First-principles data

formula	space group	case	theory	remark	result	observed
PbIn2P2	Cmcm	-0.8% uniaxial strain along [100]	PBEsol	doubtful: the k-mesh, or the interpolation on it, may be too coarse	DOS near EF (about ±0.2 eV) 0.289 states/eV per atom	-
CuCl2	-	2D sheet, -1.5% uniaxial strain in its plane, at right angles to a shortest lattice vector	PBE	doubtful	a-axis length 3.285 angstrom	-
RuTa2NbO8	Cmmm	-	PBEsol	-	ΔEf -2.36 eV per atom	-
Ga2AlPAs2	Imm2	-	PET-OMat-S (machine-learned potential)	-	minimum optical phonon frequency ω_min at the Γ point (imaginary modes negative) 75.61 cm-1	-
CrTiN2	P2/m	+3% shear strain between [001] and [010]	PBEsol	-	DOS near EF (about ±0.4 eV) 0.430 states/eV per atom; spin polarisation of the electronic states near the Fermi level 0.97 %; maximum local spin moment 2.207 μ_B; strain energy 5.184 meV atom⁻¹; shear stress component 6.237 GPa	-
NbTaP2	P3m1	-	PBEsol	-	ΔEf -0.14 eV per atom	-
Sc2In3Al2N7	R3m	-	r2SCAN	-	computed bandgap 2.15 eV	-
MnCuTe2	R-3m	-	PBE	-	DOS near EF (about ±0.2 eV) 0.320 states/eV per atom; avg. Fermi velocity vF 7.162 10⁵ m/s; spin polarisation of the electronic states near the Fermi level 61.81 %; maximum local spin moment 3.903 μ_B	-
TeMoO6	P4/mmm	at 6 GPa	PBEsol	-	volume strain εV -2.911 %	-
ScLiS2	R-3m	-2% biaxial strain in the (0001) plane	r2SCAN	-	minimum optical phonon frequency ω_min at the Γ point (imaginary modes negative) 192.7 cm-1	-
C3Sn3N8	P-6	at 10 GPa	PBE	doubtful: the gap is so narrow that the bands may be inverted	electron band mass 0.17 m₀	-
AgInO	P4/mmm	on the lattice of InNaO	WC	-	DOS near EF (about ±0.2 eV) 0.256 states/eV per atom; avg. Fermi velocity vF 5.262 10⁵ m/s	-
Al2O3	R3m	+1.5% biaxial strain in the (0001) plane	SevenNet-l3i5 (machine-learned potential)	-	cell volume per atom 9.5 A^3/atom	unstrained Al2O3 (R-3c): volume = 8.47 Å³/atom (diffraction)
YSc4InN6	P4mm	-	PBEsol	-	cell volume per atom 12.0 A^3/atom	-
Mo2SSe3	P-6m2	+1.5% biaxial strain in the (0001) plane, other dimensions held	HSE06@PBE	-	computed bandgap 0.83 eV	-
In8P3As2Sb3	Pm	+3% biaxial strain in the (100) plane	SevenNet-0 (machine-learned potential)	-	strain energy 10.28 meV atom⁻¹; average in-plane normal stress (+ tensile, − compressive) 1.768 GPa	-
Ti2SiPb	P-6m2	on the lattice of Ti2SiGe	PBEsol	-	DOS near EF (about ±0.2 eV) 0.598 states/eV per atom; avg. Fermi velocity vF 2.902 10⁵ m/s	-
Ag2CuSn	Pm	+1.6% uniaxial strain along [010]	PBE	-	distance from Ag to its farthest first-shell neighbor 3.237 angstrom; mean transverse strain ε_trans -0.634 %	-
AlScO3	I4/mcm	-	r2SCAN	-	cell volume per atom 9.3 A^3/atom	AlScO3 (Pnma): volume = 9.30 Å³/atom (293 K, diffraction)
TiRuBi2O6	R-3	-	HSEsol	-	computed bandgap 1.20 eV	-
BaSrZrPbO6	F-43m	-	r2SCAN	-	ΔEf -2.77 eV per atom	-
NbW7	C2/m	-	PBE	-	calculated density 17.56 g/cm^3; ⟨dNN⟩ 2.759 angstrom; a-axis length 5.531 angstrom; b lattice parameter 9.035 angstrom; lattice parameter c 5.539 angstrom; β (conventional cell) 109.5 degrees	-
NbLaSe4	I41/a	-2% biaxial strain in the (001) plane	HSE06@PBE	-	computed bandgap 1.79 eV	-
Al3GaN2As2	R3m	-	PBEsol	-	ΔEf -0.44 eV per atom	-
K6IrCrF12	R-3m	-	r2SCAN	-	net magnetization 0.15 Bohr magnetons per atom	-
Pb3S2Se	C2/m	-	PET-OMat-S (machine-learned potential)	-	cell volume per atom 28.0 A^3/atom	-
CoCu	I41/amd	-	PBEsol	-	DOS near EF (about ±0.2 eV) 0.973 states/eV per atom; avg. Fermi velocity vF 2.884 10⁵ m/s; spin polarisation of the electronic states near the Fermi level -66.09 %; maximum local spin moment 1.638 μ_B	-
ZrHfPbBaO6	Pmmm	-1% uniaxial strain along [010]	HSE06@PBE	-	computed bandgap 4.61 eV	-
NiPdSi2	Pmn21	-	MACE-MPA-0 (machine-learned potential)	-	cell volume per atom 13.5 A^3/atom	-
AlInZn3O6	R3m	-	r2SCAN	-	computed bandgap 1.02 eV	-
HfWS3Te	P3m1	at 1 GPa	AM05	-	DOS near EF (about ±0.2 eV) 0.394 states/eV per atom	-
Mo4SSe5Te2	P3m1	P3m1 order with 4% unlike pairs	LDA	doubtful: it includes the strain energy of another functional's geometry	ΔEf -0.60 eV per atom	-